Calculated properties

Q: What does PBEsol give for ZnAgCu2 (Pm) (remark: doubtful)?
A: The mean Fermi speed is 9.998 10⁵ m/s.

Q: What does HISS give for NiZrTi2 (P4/mmm) (cell parameters taken from Ti2NbNi) (remark: doubtful: it relaxed to a cell whose proportions differ from the given one's by over 8%)?
A: The calculated VBM–CBM gap is 0.0 eV.

Task: estimate the HSE06 result for MgAg2GeSe4 (I-42m).
Answer: calculated min. direct gap 1.190 eV

Task: estimate the HSE06 result for AlInSrTeSe3 (Aem2).
Answer: calculated min. direct gap 2.402 eV

Task: estimate the HSE06+D3(BJ) result for Zr4P2Se3S (Pm).
Answer: average volume per atom 21 Å³/atom

Q: What does LDA give for MgAl2GeN4 (I-42m) (remark: doubtful: it includes the strain energy of another functional's geometry)?
A: The ΔE_f is -1.3 eV per atom.

Task: estimate the HISS result for CoZr2Si2 (C2/m) (+1.6% uniaxial deformation along [010]).
Answer: average volume per atom 16 Å³/atom

Q: What does PBEsol give for Al6N2PAs3 (P3m1)?
A: The G_VRH is 33.56 GPa, the Hill-averaged Young's modulus is 89.61 GPa, the C11 is 124.3 GPa, the C12 is 75.85 GPa, the C13 is 55.27 GPa and the C33 is 202.5 GPa.

Task: estimate the r2SCAN result for AuB (I4/mmm) (cell parameters taken from PtB).
Answer: ρλ figure of merit for basal-plane transport 6.839 10⁻¹⁶ Ω m² and out-of-plane (c-axis) ρλ product 17.63 10⁻¹⁶ Ω m²

Task: estimate the HSE06 result for CuRhMoW (Pmmm).
Answer: ΔE_f 0.2 eV per atom

Task: estimate the LDA result for InAgSTe (Cc).
Answer: average volume per atom 27 Å³/atom

Q: What does HSE06 give for wurtzite cadmium telluride (P6_3mc) (-1% uniaxial deformation along [0001]) (remark: without LO-TO splitting)?
A: The maximum zone-center phonon frequency (no LO-TO splitting) is 144 1/cm.
Experimentally, unstrained CdTe (F-43m) has a highest zone-centre phonon of 141 cm⁻¹ (Raman scattering).

Q: What does HSE06 give for magnesium cyanamide (R-3m) (-1% uniaxial deformation along [0001])?
A: The calculated min. direct gap is 5.852 eV, the strain energy is 1.285 meV per atom and the uniaxial stress (tension positive) is -3.609 GPa.

Q: What does LDA give for YNa2SbTe4 (P2/m)?
A: The ΔE_f is -0.9 eV per atom.

Task: estimate the PET-OMAD-S (machine-learned potential) result for Ir4NiSi2 (R-3m).
Answer: lowest zone-center optical phonon frequency (negative if imaginary) 100.9 1/cm

Q: What does r2SCAN+SOC give for ZnNaSeH (R-3m) ((11-20) in-plane biaxial strain of -1.5%)?
A: The strain energy is 1.803 meV per atom and the avg. in-plane stress (+ = tension) is -1.073 GPa.

Task: estimate the SevenNet-l3i5 (machine-learned potential) result for Pd5Ta (Cmmm).
Answer: G_VRH 52.14 GPa, Hill-averaged Young's modulus 143.3 GPa, Poisson's ratio (Voigt–Reuss–Hill average) 0.374, longitudinal wave velocity of the polycrystalline aggregate 4.547 km/s, polycrystalline transverse sound velocity 2.040 km/s and Debye temperature Θ_D from the average sound velocity 273.3 K

Task: estimate the HSE06 result for RhKO2 (Fd-3m).
Answer: calculated VBM–CBM gap 3.3 eV

Task: estimate the r2SCAN+D3(BJ) result for Al4TeSeS2 (R3m).
Answer: lattice parameter a 3.738 Å, lattice parameter c 49.10 Å, theoretical density 3.174 g cm⁻³, mean nearest-neighbour (NN) spacing 2.435 Å, smallest first-neighbour distance of selenium 2.441 Å and longest Se–X distance (X = first-shell neighbor) 2.441 Å

Q: What does HSE06 give for Bi4PtPd3Lu4 (P-43m)?
A: The G_VRH is 43.81 GPa, the Hill-averaged Young's modulus is 113.3 GPa, the C11 is 142.2 GPa, the C12 is 65.80 GPa, the C44 is 48.02 GPa and the Poisson's ratio (Voigt–Reuss–Hill average) is 0.293.

Task: estimate the HSE06 result for Ni2V (I4/mmm).
Answer: calculated VBM–CBM gap 0.0 eV

Q: What does r2SCAN give for RbMg4SbBi2 (P4/mmm)?
A: The m_h* (harmonic average over directions) is 0.485 m0.

Task: estimate the r2SCAN result for InRhTi4 (P4/mmm) (remark: without LO-TO splitting).
Answer: maximum zone-center phonon frequency (no LO-TO splitting) 316 1/cm

Task: estimate the r2SCAN result for Al4Ni2TaTi (Pmm2).
Answer: longest Ni–X distance (X = first-shell neighbor) 2.890 Å

Q: What does EAM (force field) give for L12 Ni3Au?
A: The longitudinal wave velocity of the polycrystalline aggregate is 4.116 km/s, the polycrystalline transverse sound velocity is 1.992 km/s and the Debye temperature Θ_D from the average sound velocity is 288.2 K.

Q: What does TASK give for InGaAl2N4 (R-3m) (-3% uniaxial strain along [0001])?
A: The calculated VBM–CBM gap is 3.7 eV.

Q: What does BLYP give for VZn2Ga (P4/mmm) (remark: without LO-TO splitting)?
A: The maximum zone-center phonon frequency (no LO-TO splitting) is 248 1/cm.

Task: estimate the r2SCAN result for CdZnFe2Ti8 (I4/mmm) (+1.5% uniaxial deformation along [001]).
Answer: DOS within ~0.4 eV of E_F 0.712 states/eV per atom, strain energy 1.128 meV per atom and uniaxial stress (tension positive) 1.428 GPa

Task: estimate the r2SCAN result for NbNiCuIn (F-43m).
Answer: DOS within ~0.2 eV of E_F 0.522 states/eV per atom and mean Fermi speed 3.895 10⁵ m/s

Q: What does HSE06 give for TaMo2W3 (P4/mmm)?
A: The calculated VBM–CBM gap is 0.0 eV.

Task: estimate the PET-OMat-S (machine-learned potential) result for TiScSi (P4/nmm).
Answer: K_0 97 GPa

Q: What does PBEsol give for 4H-zinc sulfide (+4.5% shear deformation between [1-100] and [11-20])?
A: The ε(0) is 9.
Experimentally, unstrained ZnS (phase not stated) has a static permittivity of 8.32 (298 K, component 11, clamped, at 10 kHz).